Computed values

Formula  Symmetry  System  Method  Remark  Result  measured
fluorite-type CoSi2  Fm-3m, #225  -  rSCAN  -  calculated E_gap 0.00 eV  -
orthorhombic ordered RhSi0.5Ge0.5  Pmc21, #26  superlattice with 3/3 periodicity  r²SCAN  -  cell volume per atom 14.4 Å³/atom  -
Cs2Ta2Se3S3  P3m1  1 + 1 superlattice  GGA-PBEsol  -  highest Gamma-point phonon wavenumber of the calculated cell 402.9 cm^-1  -
ordered In0.5Ga0.5S  -  freestanding sheet  HSE06@PBE  -  calculated E_gap 2.84 eV  -
BiSbSe2Te  -  sheet, two layers, turned 180°, Se over Se  HSEsol  doubtful: it includes the strain energy of another functional's geometry  interlayer binding energy E_b of the two sheets 0.006 J m⁻²  -
Sb2SeTe2  -  freestanding sheet, bilayer, 180° twist, Te on top of Sb  HSE06@PBE  doubtful  E_vac − E_CBM 4.69 eV  -
orthorhombic ordered In0.5Al0.5Sb0.25As0.5P0.25  Pmm2, #25  superlattice with 1/1 periodicity  SevenNet-0 (machine-learned potential)  -  G_VRH 21.72 GPa; Young's modulus (Voigt–Reuss–Hill average) 57.57 GPa  -
SnSTe  -  freestanding sheet, bilayer, parallel stacking, Te over S  r2SCAN+rVV10  doubtful  work function φ 5.71 eV  -
tetragonal ordered Mg0.5Zn0.25Cd0.25O  P-4m2, #115  superlattice with 1/1 periodicity  MACE-MPA-0 (machine-learned potential)  -  compression modulus 105 GPa  -
trigonal ordered LuAuSn0.5Ge0.5  P3m1, #156  superlattice with 2/2 periodicity  DFT-LDA  -  formation energy -0.82 eV per atom  -
cubic BeFeNiSi  F-43m, #216  -  GGA-PBEsol  -  average DOS within approximately ±0.4 eV of the Fermi level 0.459 states/eV per atom  -
trigonal ordered Al0.5Ga0.5N  P3m1, #156  superlattice with 1/1 periodicity  HSE06@PBE  -  calculated E_gap 3.99 eV  -
MoSeTe  -  freestanding sheet, bilayer, parallel stacking, Se over Te  PET-MAD-S 1.6+D3(BJ) (machine-learned potential)  -  interlayer binding energy E_b of the two sheets 0.286 J m⁻²  -
rhombohedral ordered Cd0.5Hg0.5S0.5Se0.5  R3m, #160  -  PET-OMAD-S (machine-learned potential)  -  formation energy -0.40 eV per atom  -
hexagonal ordered TiMo0.5W0.5Se4  P-6m2, #187  superlattice with 1/1 periodicity  r2SCAN+D3(BJ)  -  cell volume per atom 21.2 Å³/atom  -
tetragonal SbTe4  P4/mcc, #124  -  GGA-PBE  -  formation energy 0.06 eV per atom  -
WSeTe  -  freestanding sheet, bilayer, 180° twist, Te on top of W  BLYP  doubtful  ionization potential 5.14 eV  -
ZrSeTe  -  sheet  DFT-LDA  doubtful: it includes the strain energy of another functional's geometry  formation energy -0.93 eV per atom  -
monoclinic ordered AlP0.5As0.25Sb0.25  Cm, #8  -  GGA-PBEsol  -  average distance from Al to its 4 nearest neighbors 2.469 Å  -
NbS2  -  freestanding sheet, 2L, parallel orientation, S eclipsing S  DFT-LDA  -  work function φ 5.64 eV  -
trigonal AgAuYTlO4  P3m1, #156  superlattice with 1/1 periodicity  SevenNet-0 (machine-learned potential)  -  cell volume per atom 17.2 Å³/atom  -
tetragonal AlInGaSb3  P-4m2, #115  superlattice with 1/1 periodicity  GGA-PBE  -  cell volume per atom 32.2 Å³/atom  -
WSSe  -  freestanding sheet  PBE+D3(BJ)  -  formation energy -0.63 eV per atom  -
monoclinic ZrTaGe2Si2  P2, #3  superlattice with 2/2 periodicity  GGA-PBE  -  crystal density 7.976 g/cc; average nearest-neighbor distance 2.651 Å; unit cell dimension a 5.071 Å; b 8.700 Å; c lattice constant 5.132 Å; conventional-cell β 119.4 °  -
zinc-blende GaP  F-43m  -  PET-OMat-S+D3(BJ) (machine-learned potential)  -  cell volume per atom 20.2 Å³/atom  volume 20.24 Å³/atom (diffraction)
orthorhombic SrGaSi  Pmna, #53  superlattice with 2/2 periodicity  PET-OMat-S (machine-learned potential)  -  compression modulus 48 GPa  -
TaSSe  -  sheet, two layers, parallel, Se over a hollow  DFT-LDA  doubtful  work function φ 5.97 eV  -
trigonal ScBN2  P3m1, #156  -  GGA-PBE  doubtful: it includes the strain energy of another functional's geometry  formation energy -0.90 eV per atom  -
monoclinic TaNb2N3  Cm, #8  -  MACE-MPA-0 (machine-learned potential)  -  formation energy -1.09 eV per atom  -
monoclinic ordered Sn0.25Ge0.25Si0.5O2  Pm, #6  superlattice with 1/1 periodicity  GGA-PBEsol  -  directional harmonic mean hole mass ⟨1/m_h*⟩⁻¹ 1.401 m0  -
Cd4SSeTe2  Pm  -  GGA-PBE  -  calculated E_gap 0.33 eV  -
Bi2S3  -  freestanding sheet, bilayer, parallel stacking, S over Bi  revPBE+D3(BJ)  -  E_vac − E_CBM 5.13 eV  -